Calculated properties

Formula & Space group & Case & Functional & Remark & Result & experiment \\
\hline
α-GeS & - & +3.6% shear deformation between [100] and [010] & r2SCAN+rVV10 & - & hole conductivity effective mass (directional harmonic mean) 0.992 mₑ; strain energy Es 2.031 meV atom⁻¹; shear stress τ 0.842 GPa & unstrained GeS (orthorhombic layered, Pnma): hole mass = 1.59 m_e (along b, 77 K, ARPES) \\
tetragonal TaLuN₂O & P4mm, tetragonal & at p = 10 GPa & WC & - & hole conductivity effective mass (directional harmonic mean) 0.420 mₑ & - \\
MgV2O5 & Cmcm & +2.4% uniaxial strain along [001] & GGA-PBEsol & - & hole conductivity effective mass (directional harmonic mean) 5.101 mₑ; largest local magnetic moment (spin contribution) 0.985 μ_B; strain energy Es 2.180 meV atom⁻¹; axial stress under uniaxial loading (tensile positive) 2.453 GPa & - \\
triclinic K₂BaGeSSe₃ & P1, triclinic & with the lattice vectors of BaAg₂GeSSe₃ & r²SCAN & - & hole conductivity effective mass (directional harmonic mean) 1.004 mₑ & - \\
HfAl2F8 & C2/m & +1% biaxial strain in the (010) plane & r²SCAN & - & hole conductivity effective mass (directional harmonic mean) 2.199 mₑ; strain energy Es 0.944 meV atom⁻¹; mean in-plane stress (negative in compression) 1.742 GPa & - \\
cubic CdSe & F-43m, cubic & (110) plane strained biaxially by +0.8% & GGA-PBEsol & - & hole conductivity effective mass (directional harmonic mean) 0.137 mₑ; strain energy Es 0.770 meV atom⁻¹; mean in-plane stress (negative in compression) 0.629 GPa & unstrained CdSe (P63mc): hole mass = 0.6 m_e (density-of-states) \\
cubic Cs₆TeSO₈F₂ & F-43m, cubic & (111) plane strained biaxially by -3% & GGA-PBEsol & doubtful & hole conductivity effective mass (directional harmonic mean) 3.004 mₑ & - \\
rhombohedral Rh₄Sb₄SeS₃ & R3, rhombohedral & - & SCAN+rVV10 & - & hole conductivity effective mass (directional harmonic mean) 0.379 mₑ & - \\
monoclinic GaTlZnSe₂Te₂ & C2, monoclinic & - & r²SCAN & - & hole conductivity effective mass (directional harmonic mean) 0.227 mₑ; arithmetic mean of the Voigt and Reuss shear moduli 18.50 GPa; VRH-averaged elastic modulus E 46.78 GPa; ν_VRH 0.264; polycrystalline P-wave velocity 3.106 km s⁻¹ & - \\
tetragonal Sc₂Ba₂O₅ & P4/mmm, tetragonal & - & GGA-PBEsol & doubtful & hole conductivity effective mass (directional harmonic mean) 1.108 mₑ & - \\
monoclinic AlIn₃P₃As & Cm, monoclinic & - & r2SCAN+D3(BJ) & - & hole conductivity effective mass (directional harmonic mean) 0.215 mₑ & - \\
rhombohedral PbB₂SnO₆ & R-3, rhombohedral & - & LDA & - & hole conductivity effective mass (directional harmonic mean) 1.880 mₑ & - \\